First-principles data

Compound; Symmetry; Case; Method; Remark; Calculated band gap [eV]; experiment
In3AsP2; Cc, #9; -; AM05; -; 0.39; -
β-tin nitride(0001) surface; -; 3.4 Å thick film; HSE06@PBE; -; 2.24; bulk Sn3N4 (γ, spinel, Fd-3m): band gap = 1.6 eV (direct, approximate)
ZnLi(110) surface; Pm-3m, #221; 4.3 Å thick film; PBE; -; 0.00; -
Ca3SiO; Imma, #74; -; PBE; doubtful: so small a gap may close between the k-points; 0.07; band gap = 0.87 eV (powder, diffuse reflectance)